Formula  Symmetry  Case  Functional  Remark  Calculated band gap [eV]  measured
Bi3InTe6  No. 160  start: r²SCAN  GW (G0W0@r2SCAN)  -  0.5  -
SrNi2As2  No. 139  -  r²SCAN  -  0.0  band gap 0 eV (a metal, no gap)
MgBe4Te5  I-4m2  -  HSE  -  2.7  -
SrAg6O4  Pnna  -  HSE  -  2.0  -
Li2MgCdAs2  No. 115  -  HSE  -  1.6  -
CsNaTe  No. 129  -  HSE  -  2.8  -
La16ZnSi11  No. 81  NSP calculation  r²SCAN  -  0.0  -
ordered SbTe0.5Se2.5  No. 63  -  r2SCAN+rVV10  -  0.0  -
Sr16NbV7O32  No. 123  -  r2SCAN+U  -  0.6  -
NaAg7(P2O7)4  No. 5  -  HSE  -  1.0  -
Ba2NdAlO5  No. 4  -  HSE  4f levels left out  5.4  -
Zn7Pd(O2)8  R-3  -  HSE  -  3.1  -
KCaSb  P4/nmm  -  HSE  -  2.2  -
Bi2CdO4  No. 2  -  HSE  -  3.5  -
CaZnSn  No. 186  -  r²SCAN  -  0.0  -
Na2ZrO3 (sodium zirconate)  No. 12  -  HSE  -  6.1  -